At the HSE06 level, In₂TeS₄ in I4/m shows a calculated least direct gap of 2.71 eV and a calculated band gap with spin-orbit coupling of 2.42 eV.
At the HSE06 level, Cu2BeSiTe4 in I-42m shows a calculated least direct gap of 1.06 eV and a calculated band gap with spin-orbit coupling of 0.60 eV.
Experiment gives SrWO4 (I41/a) a density of 6.354 g/cm³ (scheelite). According to HSE06, scheelite SrWO₄ in I4₁/a has a calculated least direct gap of 6.18 eV, a density of 6.27 g/cm³ and an energy above competing phases of -134 meV/atom.
According to r2SCAN, YAl₃N₄ in Pmn2₁ has a calculated least direct gap of 3.72 eV.
At the HSE06 level, Sn₃Se₃S in P2₁/m shows a calculated least direct gap of 0.35 eV and a calculated band gap with spin-orbit coupling of 0.15 eV.
Experimentally, ErCrO3 (Pnma) has an optical gap of 3.28 eV (from a Tauc plot for a direct gap, at an unstated temperature, by diffuse reflectance, on a powder). At the r2SCAN+U level, perovskite ErCrO₃ (remark: 4f levels left out) shows a calculated least direct gap of 3.06 eV.
At the HSE06 level, AlSiTe₃ in R3̄ shows a calculated least direct gap of 1.97 eV.
According to HSE06, orthorhombic SiAs₂ in Pbam has a calculated least direct gap of 1.63 eV.
According to HSE06, Si₂Se in Cmcm has a calculated least direct gap of 0.50 eV.
At the HSE06 level, ordered Sr₂NI₀.₅Br₀.₅ in R3̄m shows a calculated least direct gap of 2.88 eV.
At the HSE06 level, AuScO₂ in P6₃/mmc shows a calculated least direct gap of 3.01 eV and a calculated band gap with spin-orbit coupling of 2.75 eV.
According to HSE06, ordered MgTe₀.₂Se₀.₈ in I4̄m2 has a calculated least direct gap of 2.98 eV.
According to HSE06, Sr₃B₂S₆ in C2/c has a calculated least direct gap of 3.34 eV, a density of 3.06 g/cm³ and an energy above competing phases of -3 meV/atom.
According to HSE06, Na5AgO4 in C2/m has a calculated least direct gap of 2.84 eV and a calculated band gap with spin-orbit coupling of 2.78 eV.
In the lab, MgGeN2 (Pna21) shows a density of 4.41 g/cm³ (X-ray density, X-ray powder diffraction). In the lab, MgGeN2 (Pna21) shows a band gap of 4.28 eV (film, optical transmittance). At the HSE06 level, orthorhombic MgGeN2 in Pna21 shows a calculated least direct gap of 4.18 eV and a density of 4.43 g/cm³.
According to HSE06, Cs₂CoPd₂Se₄ in Fmmm has a calculated least direct gap of 1.99 eV, a density of 5.27 g/cm³ and an energy above competing phases of 69 meV/atom.